Sm3MgAlS7 (space group P63) was studied in r2SCAN, where its volume per atom equals 21.7 Å³/atom.
monoclinic KBaTiF6 (space group C2/c, #15) was studied in r2SCAN+U, where its volume per atom equals 18.3 Å³/atom.
Within r2SCAN, cubic DyCu4Au (space group F-43m, #216) is found to have a volume per atom of 14.6 Å³/atom.
Within r2SCAN, orthorhombic Sb2OSe2 (space group Cmc2_1, #36) is found to have a volume per atom of 23.9 Å³/atom.
Within r2SCAN, orthorhombic Hf3NbMn4 (space group Pmmm, #47) is found to have a volume per atom of 16.6 Å³/atom.
TlCoVCl6 (space group C2) was studied in r2SCAN+U+rVV10, where its volume per atom equals 26.3 Å³/atom.
Within r2SCAN+U, monoclinic KSr2NpCl8 (space group P2/m, #10) is found to have a volume per atom of 33.2 Å³/atom.
Within r2SCAN, MgIrCuIn (space group F-43m) is found to have a volume per atom of 15.8 Å³/atom.
Within r2SCAN, tetragonal LiMgAlH6 (space group P4_2nm, #102) is found to have a volume per atom of 8.9 Å³/atom.
Within r2SCAN, rhombohedral CuAgAu4Zn2 (space group R-3m, #166) is found to have a volume per atom of 15.8 Å³/atom.
Within r2SCAN, monoclinic Hf3Ti4Sn2 (space group C2/m, #12) is found to have a volume per atom of 19.8 Å³/atom.
Within r2SCAN, orthorhombic LaHf2F11 (space group Ibam, #72) is found to have a volume per atom of 15.6 Å³/atom.
Within r2SCAN, tetragonal Sr2Pt3AgZn4 (space group P-4m2, #115) is found to have a volume per atom of 19.9 Å³/atom.
Within r2SCAN, orthorhombic Sc6Ru5Cu (space group Immm, #71) is found to have a volume per atom of 16.4 Å³/atom.
monoclinic Na2Cu4S3 (space group C2/m, #12) was studied in r2SCAN, where its volume per atom equals 16.3 Å³/atom. In experiments on Na2Cu4S3 (C2/m), the volume is 16.50 Å³/atom (diffraction).
LaPtGe2 (space group Immm) was studied in r2SCAN, where its volume per atom equals 20.9 Å³/atom.
Within r2SCAN+rVV10, Ba2ScCl7 (space group P21) is found to have a volume per atom of 27.5 Å³/atom.
orthorhombic Ni5RhZn6 (space group Cmmm, #65) was studied in r2SCAN, where its volume per atom equals 11.9 Å³/atom.
LaAg2CuF8 (space group P-1) was studied in r2SCAN, where its volume per atom equals 14.5 Å³/atom.
Within r2SCAN, orthorhombic lithium orthothiostannate is found to have a volume per atom of 19.8 Å³/atom.
LaNiAuAl2 (space group P4/nmm) was studied in r2SCAN, where its volume per atom equals 19.3 Å³/atom.
Within r2SCAN, tetragonal ZrCoSiH (space group P4/nmm, #129) is found to have a volume per atom of 11.5 Å³/atom.
Within r2SCAN+rVV10, trigonal Rb3CuAu2Cl9 (space group P-3m1, #164) is found to have a volume per atom of 24.6 Å³/atom.
Within r2SCAN+rVV10, monoclinic HgC2NH8Br3 (space group P2_1/m, #11) is found to have a volume per atom of 14.3 Å³/atom.